Calculated properties

optB88-vdW predicts that Br_Te in LaYBiTe (R3m, no. 160) (1 in 7) has a N(E) within ~0.4 eV of E_F of 0.556 states/eV per atom.
GGA-PBEsol gives neutral V_Ge (site 3 of 3) in Ba₂MgAl₃Ge₄ (P-4m2, no. 115) (30-atom cell) a N(E) within ~0.4 eV of E_F of 0.338 states/eV per atom.
r²SCAN gives Zn_Mg (next to 4 Au, 4 Ir and 6 Mg) in Mg₃IrAu₂ (P4/mmm, no. 123) (1 in 12) a N(E) within ~0.4 eV of E_F of 0.273 states/eV per atom.
HSE12s gives neutral V_Mo (site 2 of 2) in TiMoSiC₃ (P3m1, no. 156) (48-atom cell) a N(E) within ~0.4 eV of E_F of 0.208 states/eV per atom.
HLE17 gives γ′-trinickel aluminide a N(E) within ~0.4 eV of E_F of 0.790 states/eV per atom, a spin polarization around the Fermi energy of -35.73 % and a maximum local spin moment of 0.183 Bohr magnetons. Experimentally, Ni3Al (Pm-3m) has an ordered moment of 0.075 μB (cubic Cu3Au type (L1_2), for Ni, magnetisation).
r²SCAN predicts that neutral V_Cu (site 1 of 5) in pentacopper silicide (Cm, no. 8) (36-atom cell) has a N(E) within ~0.4 eV of E_F of 0.290 states/eV per atom.
TM predicts that neutral V_Mg (14-fold site) in Mg₃AgIn (Pm-3m, no. 221) (30-atom cell) has a N(E) within ~0.4 eV of E_F of 0.344 states/eV per atom.
r²SCAN predicts that TaNbRu₃Co₃ (P-4m2, no. 115) has a N(E) within ~0.4 eV of E_F of 1.041 states/eV per atom.
GGA-PBEsol predicts that Fe_Mo (next to 4 Mo, 1 Ta and 3 Ti) in Ti₃TaMo₈ (Immm, no. 71) (1 in 24) has a N(E) within ~0.4 eV of E_F of 0.697 states/eV per atom.
GGA-PBEsol gives Ir substituting for Pt in Fe2Pt (Fd-3m) (1 in 8) a N(E) within ~0.4 eV of E_F of 0.933 states/eV per atom, a spin polarization around the Fermi energy of 7.65 % and a maximum local spin moment of 2.240 Bohr magnetons.
HISS predicts that a neutral Si vacancy in ScCu2Si (Cmcm) (32-atom cell) has a N(E) within ~0.4 eV of E_F of 0.314 states/eV per atom.
GGA-PBEsol gives LiAlCu6 (P4/mmm) a N(E) within ~0.4 eV of E_F of 0.296 states/eV per atom and an excess enthalpy over a mechanical mixture of Pm-3m LiCu₃ and Pm-3m AlCu₃ of -13.96 meV per atom.
LDA gives P substituting for Se (next to 2 Sc and 4 Y) in YScSe2 (P4/mmm) (1 in 16) a N(E) within ~0.4 eV of E_F of 0.601 states/eV per atom.
HSE06 predicts that neutral Ag_Au in CaYAuAg (F-43m, no. 216) (32-atom cell) has a N(E) within ~0.4 eV of E_F of 0.560 states/eV per atom.
MS1 gives Cd_Ca in Sr₃Ca₂Al₅Sn (P-6m2, no. 187) (25% Cd) a N(E) within ~0.4 eV of E_F of 0.418 states/eV per atom.
GGA-PBEsol predicts that Zr substituting for Nb in Sr2NbO4 (I4/mmm) (1 in 5) has a N(E) within ~0.4 eV of E_F of 0.300 states/eV per atom.